{"formula": "NaCl-type YSb", "xc": "DFT (PBEsol)", "mean atomic volume [Å³/atom]": 29, "experiment": "volume 29.28 Å³/atom (diffraction)"}
{"formula": "rock salt CdTe", "sg": "Fm3̄m, No. 225", "xc": "DFT-LDA", "electronic DOS in a window of about ±0.2 eV centered on the Fermi energy [states/eV per atom]": 0.445, "Fermi velocity averaged over the Fermi surface [10⁵ m/s]": 6.110, "Hill shear modulus [GPa]": 23.90, "Hill Young's modulus EH [GPa]": 63.60, "C11 [GPa]": 113.6, "C12 [GPa]": 36.82, "experiment": "CdTe (F-43m): shear modulus 14.2 GPa; CdTe (zincblende, F-43m): Young's modulus 37 GPa"}
{"formula": "Sr₂HfZrO₆", "sg": "I4/m, No. 87", "case": "+1.6% biaxial strain in the (001) plane", "xc": "DFT-LDA", "mean atomic volume [Å³/atom]": 14}
{"formula": "CaF2-type NiSi₂", "case": "+1.2% uniaxial strain along [001]", "xc": "DFT (PBE)", "remark": "without LO-TO splitting", "ω_max(Γ) [cm^-1]": 317}
{"formula": "TaNbN₂", "sg": "P6̄m2, No. 187", "xc": "DFT (PBE)", "heat of formation [eV atom⁻¹]": -0.9}
{"formula": "LaNi₈Zn₃", "sg": "I4₁/amd, No. 141", "xc": "DFT (PBE)", "heat of formation [eV atom⁻¹]": -0.2}
{"formula": "t-ZrO₂", "xc": "DFT (PBEsol)", "calculated band gap [eV]": 4.0, "experiment": "band gap 5.78 eV (tetragonal, direct)"}
{"formula": "NaAgClBr", "sg": "R3m, No. 160", "xc": "DFT (PBE)", "remark": "without LO-TO splitting", "ω_max(Γ) [cm^-1]": 156}